First-principles data

LiCrSe2 in P6_3mc
functional: r²SCAN
volume: 18.5 Å³/atom

Mg3SbAs in C2/c
functional: r2SCAN+rVV10
volume: 25.6 Å³/atom

CsRbO in Pmmn
functional: r2SCAN+rVV10
volume: 28.8 Å³/atom

Ba2ZnAs2 in Ibam
functional: PBE
volume: 31.1 Å³/atom
expt.: volume = 30.14 Å³/atom (200 K, diffraction)

Co2NiPt in Imma
functional: r²SCAN
volume: 12.1 Å³/atom

In2SeS in R3m
functional: HSE06
volume: 30.6 Å³/atom

Ba2La3As4 in P6_3/mcm
functional: r²SCAN
volume: 31.7 Å³/atom

Lu2ScO4Br in Cmcm
functional: PBE
volume: 15.7 Å³/atom

NaNi2Si2 in I4/mmm
functional: r²SCAN
volume: 14.5 Å³/atom

NaMn2SbTe in P4mm
functional: r²SCAN
volume: 29.3 Å³/atom

RbCu3As3 in Pm-3n
functional: r2SCAN+rVV10
volume: 21.1 Å³/atom

Ta2BSe2 in R-3m
functional: r2SCAN+rVV10
volume: 17.4 Å³/atom

CsSbSe2 in C2/c
functional: r2SCAN+rVV10
volume: 39.7 Å³/atom
expt.: CsSbSe2 (P21/c): volume = 35.65 Å³/atom (diffraction)

Gd3CNH2 in R3m
functional: r²SCAN
volume: 14.8 Å³/atom

RbAuBr2 in I4/mcm
functional: r²SCAN
volume: 35.2 Å³/atom

Er2HgSb2 in P4/nmm, NM calculation
functional: r²SCAN
volume: 28.0 Å³/atom

MnIn4Cr3O14 in R-3
functional: r2SCAN+U
volume: 10.6 Å³/atom

FeAlTiO5 in Cmc2_1
functional: r2SCAN+U
volume: 10.8 Å³/atom

Hf2TaB2C2 in Immm
functional: PBE
volume: 11.2 Å³/atom

KCo2F6 in F-43m
functional: HSE06
volume: 13.9 Å³/atom

BaPtTe in P63/mmc
functional: PBE
volume: 29.6 Å³/atom

ZrGeAs in P4/nmm
functional: PBE
volume: 19.1 Å³/atom

NiPt6Si in Fm-3m
functional: r²SCAN
volume: 14.4 Å³/atom

NaBF4 in P3_121
functional: PBE
volume: 13.0 Å³/atom
expt.: NaBF4 (Cmcm): volume = 12.11 Å³/atom (diffraction)

Ce3Si in Pm-3m
functional: r²SCAN
volume: 24.6 Å³/atom

Ni3Fe2Te2O12 in C2
functional: r²SCAN
volume: 10.2 Å³/atom

RhTe in P63/mmc
functional: r2SCAN+D4
volume: 19.8 Å³/atom
expt.: volume = 19.51 Å³/atom (diffraction)

LiMg2Pt in Fm-3m
functional: r²SCAN
volume: 16.2 Å³/atom

C5H5NBrCl in P2_1/m
functional: r2SCAN+rVV10
volume: 12.1 Å³/atom
expt.: volume = 12.97 Å³/atom (295 K, diffraction)

TlNbF6 in R-3, NM calculation
functional: r2SCAN+U
volume: 19.3 Å³/atom

Ni2Al2Si in P-3m1
functional: r²SCAN
volume: 13.0 Å³/atom

CsCuH4 in I4/mcm
functional: r²SCAN
volume: 18.0 Å³/atom